HfTi₂VO₈ (P2/m), neutral O self-interstitial, 24-atom cell, chemical potentials of the pure elements by DFT (PBEsol) => formation energy 1.34 eV
Mg2HgZnO4 (Amm2), (010) surface, 15.9 Å film by DFT (r2SCAN) => electron affinity (EA) 5.04 eV
2H-AlP, (101̄0) face, 6.7 Å slab by DFT (r2SCAN) => surface energy σ 0.90 J m⁻²
ordered Ga₀.₅Al₀.₅P₀.₅Sb₀.₅ (R3m), neutral vacancy on the Ga sublattice, 28-atom cell, chemical potentials of the pure elements by DFT (r2SCAN) (remark: doubtful: it includes the strain energy of another functional's geometry) => formation energy 2.33 eV
NaCl, film with its surfaces parallel to the (110) planes, around 8 angstroms thick, outermost sodium swapped out for potassium by DFT (PBE) => electron affinity (EA) 1.23 eV
CoNiGeSi (P2₁/m), (001) face, 11.7 Å slab by DFT (PBEsol) => avg. NN distance rNN 2.269 Å, vertical distance between the film's topmost and bottommost nuclei 10.46 Å, separation of the closest pair of atoms 2.236 Å
ZrSeTe (P3m1), ultrathin sheet, 2L by PBE+D3(BJ) => cleavage energy 0.52 J m⁻²
AgInCl4 (C2/m) by PBE+D3(BJ) => E_f -0.98 eV atom⁻¹
Cs₂PdI₂Br₄ (I4/mmm) by PET-MAD-S 1.6 (machine-learned potential) => E_f -1.25 eV atom⁻¹
ordered PtGe₀.₅Si₀.₅ (Pmn2₁), (100) face, 3.6 Å slab by DFT (PBEsol) => avg. NN distance rNN 2.433 Å, vertical distance between the film's topmost and bottommost nuclei 2.977 Å, separation of the closest pair of atoms 2.395 Å
TaRu₂Al (P4/mmm) by DFT (PBE) => C33 417.8 GPa, C44 108.5 GPa
TiGaSb (Fdd2), (100) face, 3.9 Å slab by DFT (LDA) => N(E) within ~0.2 eV of EF 0.645 states/eV per atom
Cs3SrPb2Cl9 (P-3m1) by DFT (PBEsol) (remark: doubtful: the cell and its end members may not have kept one structure) => CsPbCl₃–CsSrCl₃ mixing energy (Pm3̄m endmembers as reference) 5.798 meV atom⁻¹
Sb4SeTe5 (C2/m), (010) surface, 8.5 Å film by DFT (r2SCAN) => ionization energy 5.10 eV
MnP-type NiSi (Pnma), (100) face, 10.3 Å slab by PW91 => N(E) within ~0.2 eV of EF 0.415 states/eV per atom
FePdNi (Imm2), (010) face, 8.8 Å slab by DFT (PBEsol) => avg. NN distance rNN 2.484 Å, vertical distance between the film's topmost and bottommost nuclei 7.093 Å, separation of the closest pair of atoms 2.425 Å
tetragonal SiS2 (I-42d) by DFT (PBE) => a-axis length 5.639 Å, c-axis length 8.718 Å; vs experiment: a = 5.42, c = 8.718 Å (X-ray diffraction)
NbWSe₄ (P6̄m2), In incorporated on the W sublattice, substituted fraction x = 1/4 by PBE+D3(BJ) => a-axis length 3.424 Å, c-axis length 12.54 Å, average distance from the impurity site to the 6 nearest atoms 2.702 Å, relative variation of the volume per atom 3.630 %
CaF2-type CoSi₂, neutral Co self-interstitial, cell size N_atoms = 24 by DFT (r2SCAN) => N(E) within ~0.4 eV of EF 0.321 states/eV per atom
TaW₃Si₈ (Fmmm), Al incorporated on the Si sublattice (next to 5 Si, 1 Ta and 4 W), substituted fraction x = 1/16 by DFT (PBE) => ΔE_sub 0.27 eV
W₃GeSi₅ (Cm), neutral interstitial C atom, cell size N_atoms = 27 by DFT (LDA) => N(E) within ~0.4 eV of EF 0.242 states/eV per atom
BiSb (R3m), (112̄0) face, 11.1 Å slab by HSEsol (remark: doubtful: the step to a band edge, which was taken from another method's bands, may not hold here) => ionization energy 4.51 eV
ordered Sn₀.₅Ge₀.₅O₂ (Cmmm), (010) face, 9.8 Å slab by DFT (PBEsol) => avg. NN distance rNN 1.937 Å, vertical distance between the film's topmost and bottommost nuclei 9.039 Å, separation of the closest pair of atoms 1.859 Å
SrSc2ZrO6 (Pmc21) by r2SCAN+rVV10 => computed largest gap near EF 4.086 eV, computed occupied-unoccupied gap 4.086 eV